Simulation summary

[LDA] FeSb2 (Pnnm), started as Pnnm (remark: doubtful: it includes the strain energy of another functional's geometry): ΔE_f = 0.0 eV atom⁻¹ [experiment: formation enthalpy = -15.1 kJ/mol (298 K)]
[HSE06] InSbTe3, sheet: calculated E_gap = 0.8 eV
[mBJ] Pb2MnHgO4 (#123), at 7.5 GPa: magnetization M = 0.0 μ_B/atom
[PBE+D3(BJ)] CuHFCl (#160), -1% biaxial strain in the (0001) plane: V/N = 17 A^3/atom
[PBE] BaZrO3 (#221), on the lattice of BaMoO3: isotropic Poisson ratio (VRH) = 0.284, polycrystalline longitudinal sound velocity = 7.758 km s⁻¹, transverse elastic wave velocity in the polycrystal = 4.260 km s⁻¹, θ_D from the mean sound velocity = 593.7 K [experiment: unstrained BaZrO3 (Pm-3m): Poisson's ratio = 0.237 (polycrystal, 96% dense, 298 K), Debye temperature = 544 K (from elastic constants, ultrasonic pulse echo)]
[LAK] rock-salt NbC: V/N = 11 A^3/atom [experiment: volume = 11.16 Å³/atom (diffraction)]
[PBE] SrCaZr2O6 (#123): electron effective mass = 0.50 m_e
[PBE] NbMo3Se8 (Pmm2) (remark: doubtful): electronic DOS in a window of about ±0.4 eV centered on the Fermi energy = 0.275 states/eV per atom
[r2SCAN] Cd4SeTe3 (#160): theoretical density = 5.628 g/cm3, average nearest-neighbor distance = 2.769 Å, unit cell dimension a = 4.565 Å, unit-cell edge length c = 44.70 Å, shortest Cd–X distance (X any atom) = 2.661 Å
[PBE] WMoCu3Al3 (#25), +1.6% uniaxial strain along [100]: V/N = 14 A^3/atom
[PBE] Nb5VN3 (Cm), +1.5% biaxial strain in the (001) plane: unit cell dimension a = 5.315 Å, unit-cell parameter b = 9.256 Å, unit-cell edge length c = 4.866 Å, theoretical density = 7.736 g/cm3, average nearest-neighbor distance = 2.117 Å, minimum first-shell distance around Nb = 2.141 Å
[r2SCAN] MoWS3Se (Pm): calculated smallest direct gap = 1.634 eV
[HSE06@PBE] LiZn2InSe4 (#121), at 0.5 GPa: calculated smallest direct gap = 2.236 eV
[PBE] YGaAlN3 (Imm2): hole conductivity effective mass (directional harmonic mean) = 0.421 m_e
[PBE] AlTaO4 (#36): V/N = 12 A^3/atom [experiment: AlTaO4 (C2/m): volume = 11.73 Å³/atom (diffraction)]
[PBEsol] Sr2ZrHfO6 (I4/m): calculated E_gap = 3.9 eV